{"compound": "NiAs-type IrSn", "space_group": "P63/mmc", "system": "-1.6% biaxial strain in the (0001) plane", "method": "DFT (PBE)", "DOS near EF (about ±0.2 eV) [states/eV per atom]": 0.381, "avg. Fermi velocity vF [10⁵ m/s]": 8.173, "E(ε) − E(0) [meV per atom]": 7.702, "mean in-plane stress σ∥ (positive = tensile) [GPa]": -3.897}
{"compound": "tetragonal B2AsSb", "space_group": "P-4m2, no. 115", "system": "under 12 GPa", "method": "DFT (PBEsol)", "remark": "without LO-TO splitting", "highest-frequency Γ mode without LO–TO splitting [cm-1]": 738}
{"compound": "trigonal NbVC", "space_group": "P3m1, no. 156", "method": "DFT (PBEsol)", "E_form [eV per atom]": -0.49}
{"compound": "tetragonal Y2BiAs", "space_group": "P4/mmm, no. 123", "method": "PET-OMAD-S (machine-learned potential)", "mean atomic volume [A^3/atom]": 27.1}
{"compound": "α-magnesium antimonide", "system": "-2% uniaxial strain parallel to [11-20]", "method": "r2SCAN meta-GGA", "mean atomic volume [A^3/atom]": 26.0, "expt.": "unstrained Mg3Sb2 (P-3m1): volume = 26.18 Å³/atom (diffraction)"}
{"compound": "galena (PbS)", "space_group": "Fm-3m", "method": "DFT (PBEsol)", "bulk elastic modulus [GPa]": 60, "expt.": "bulk modulus = 62 GPa (298 K, adiabatic)"}
{"compound": "hexagonal KSnAs", "space_group": "P63mc, no. 186", "method": "GW (G0W0 from PBE)", "remark": "doubtful: the step to a band edge, which was taken from another method's bands, may not hold here", "computed Eg (direct) [eV]": 0.835}
{"compound": "rhombohedral Cu3AgO2", "space_group": "R-3m, no. 166", "method": "DFT (PBEsol)", "θD^el [K]": 179.4}
{"compound": "rock-salt SrO", "space_group": "Fm-3m", "method": "DFT (PBEsol)", "longitudinal wave velocity of the polycrystalline aggregate [km s⁻¹]": 5.829, "transverse acoustic velocity vT in polycrystalline form [km s⁻¹]": 3.416, "θD^el [K]": 440.2, "expt.": "longitudinal speed of sound = 5.771 km/s (rock salt, single crystal, 298 K, Hill average from single-crystal constants, ultrasonic pulse), transverse speed of sound = 3.423 km/s (rock salt, single crystal, 298 K, Hill average from single-crystal constants, ultrasonic pulse), Debye temperature = 437.8 K (rock salt, 298 K, from elastic constants, Hill average of single-crystal elastic constants, ultrasonic pulse)"}
{"compound": "rock-salt strontium sulfide", "space_group": "Fm-3m, no. 225", "system": "under 4 GPa", "method": "DFT (PBE)", "computed Eg (direct) [eV]": 2.875, "expt.": "SrS (NaCl type, Fm-3m) at ambient pressure: smallest direct gap = 4.83 eV (single crystal, 2 K, direct gap at X point)"}
{"compound": "indium phosphide (InP)", "method": "vdW-DF-C09", "mean atomic volume [A^3/atom]": 26.0, "expt.": "volume = 25.03 Å³/atom (diffraction)"}
{"compound": "tetragonal WTaGe2Si2", "space_group": "P4mm, no. 99", "method": "DFT (PBEsol)", "remark": "doubtful", "unscreened plasma frequency along c [eV]": 2.280, "ρ0λ along c [10⁻¹⁶ Ω m²]": 59.05}
{"compound": "trigonal Zn2SSe", "space_group": "P3m1, no. 156", "method": "MACE-MPA-0 (machine-learned potential)", "mean atomic volume [A^3/atom]": 22.0}
{"compound": "Nb3W3Al2", "space_group": "R32", "method": "PET-OMAD-S (machine-learned potential)", "E_form [eV per atom]": -0.10}
{"compound": "rhombohedral ScInAl2N4", "space_group": "R3m, no. 160", "method": "RPBE", "harmonic mean of the directional hole effective masses [m_0]": 0.693}
{"compound": "rock-salt calcium selenide", "system": "+2% uniaxial strain parallel to [001]", "method": "DFT (PBEsol)", "bulk elastic modulus [GPa]": 49, "expt.": "unstrained CaSe (Fm-3m): bulk modulus = 51 GPa"}
{"compound": "trigonal TaNb2C3", "space_group": "P-3m1, no. 164", "method": "r2SCAN meta-GGA", "DOS near EF (about ±0.2 eV) [states/eV per atom]": 0.326, "arithmetic mean of the Voigt and Reuss shear moduli [GPa]": 220.2, "isotropic Young's modulus in the Voigt–Reuss–Hill (VRH) scheme [GPa]": 537.4, "C11 [GPa]": 602.6, "C12 [GPa]": 163.8, "C13 [GPa]": 195.5}
{"compound": "trigonal Al2PSb", "space_group": "P3m1, no. 156", "system": "under 2 GPa", "method": "PET-MAD-S 1.6 (machine-learned potential)", "direction-averaged lattice contribution to the thermal conductivity at 300 K [W m-1 K-1]": 31.32, "κL (⊥ c, 300 K) [W m-1 K-1]": 34.29, "c-axis κ_lat at 300 K [W m-1 K-1]": 25.37, "average κL at 300 K (isotopically pure) [W m-1 K-1]": 31.84}
{"compound": "zinc-blende GaAs", "space_group": "F-43m", "system": "-1.5% uniaxial strain along [001]", "method": "DFT (PBE)", "mean atomic volume [A^3/atom]": 23.6, "expt.": "unstrained GaAs (F-43m): volume = 22.59 Å³/atom (diffraction)"}
{"compound": "tetragonal CaZnO2", "space_group": "I41/amd, no. 141", "method": "r2SCAN meta-GGA", "computed bandgap [eV]": 3.01}
{"compound": "B2 IrAl", "space_group": "Pm-3m", "method": "PET-OMAD-S (machine-learned potential)", "remark": "without LO-TO splitting", "highest-frequency Γ mode without LO–TO splitting [cm-1]": 286}
{"compound": "tetragonal Nb2Zr2CN", "space_group": "P4mm, no. 99", "method": "DFT (PBEsol)", "lowest zone-centre optic mode frequency (negative when imaginary) [cm-1]": 99.01, "300 K lattice-scattering resistivity in the basal plane [μΩ·cm]": 40.92, "phonon-limited resistivity along the c axis at 300 K [μΩ·cm]": 143.3, "electron-phonon mass enhancement parameter λ": 0.777, "electron MFP at 300 K [nm]": 2.365}
{"compound": "rock-salt BaTe", "space_group": "Fm-3m", "method": "GW (G0W0 from LDA)", "computed Eg (direct) [eV]": 2.762}
{"compound": "Ta2TiCN2", "space_group": "P-6m2", "method": "DFT (PBEsol)", "DOS near EF (about ±0.2 eV) [states/eV per atom]": 0.686, "arithmetic mean of the Voigt and Reuss shear moduli [GPa]": 183.1, "isotropic Young's modulus in the Voigt–Reuss–Hill (VRH) scheme [GPa]": 459.1, "C11 [GPa]": 568.0, "C12 [GPa]": 198.2, "C13 [GPa]": 116.4}
{"compound": "trigonal Sc2GaN3", "space_group": "P-3m1, no. 164", "method": "HSE06 hybrid DFT", "computed Eg (direct) [eV]": 3.222}
{"compound": "B2 ScCd", "space_group": "Pm-3m, no. 221", "method": "PET-MAD-S 1.6 (machine-learned potential)", "longitudinal wave velocity of the polycrystalline aggregate [km s⁻¹]": 4.349, "transverse acoustic velocity vT in polycrystalline form [km s⁻¹]": 2.439, "θD^el [K]": 288.2}
{"compound": "tetragonal TiRu2Ta", "space_group": "P4/mmm, no. 123", "method": "DFT (PBEsol)", "C13 [GPa]": 217.3, "C33 [GPa]": 329.5, "C44 [GPa]": 92.89, "free-carrier plasma energy averaged over all directions [eV]": 4.983, "basal-plane Drude plasma energy ħω_p [eV]": 4.918, "unscreened plasma frequency along c [eV]": 5.112}
{"compound": "tetragonal NbRuNiSi2", "space_group": "I-4m2, no. 119", "system": "at the lattice parameters of ZrRuNiSi2", "method": "AM05", "computed bandgap [eV]": 0.00}
{"compound": "hexagonal LaCu2", "space_group": "P6/mmm, no. 191", "method": "DFT (PBEsol)", "lattice constant a [angstrom]": 4.273, "c-axis length [angstrom]": 3.750, "ρ [g cm⁻³]": 7.449, "⟨dNN⟩ [angstrom]": 2.678, "shortest Cu–X distance (X in the first shell) [angstrom]": 2.467, "longest Cu bond length in the first coordination shell [angstrom]": 2.467, "expt.": "a = 4.345, c = 3.819 Å (diffraction)"}
{"compound": "cubic Laves phase LaPt2", "method": "DFT (PBEsol)", "lattice constant a [angstrom]": 7.747, "ρ [g cm⁻³]": 15.12, "⟨dNN⟩ [angstrom]": 2.897, "expt.": "a = 7.776 Å (C15)"}
{"compound": "zinc-blende copper(I) bromide", "system": "under 1.5 GPa", "method": "GFN1-xTB (tight binding)", "computed bandgap [eV]": 2.21, "expt.": "CuBr (zincblende, F-43m) at ambient pressure: band gap = 3.1 eV"}
{"compound": "tetragonal HfTiC2", "space_group": "P4/mmm, no. 123", "method": "DFT (PBE)", "DOS near EF (about ±0.4 eV) [states/eV per atom]": 0.162, "TiC–HfC mixing energy (Fm-3m endmembers as reference) [meV per atom]": 68.15}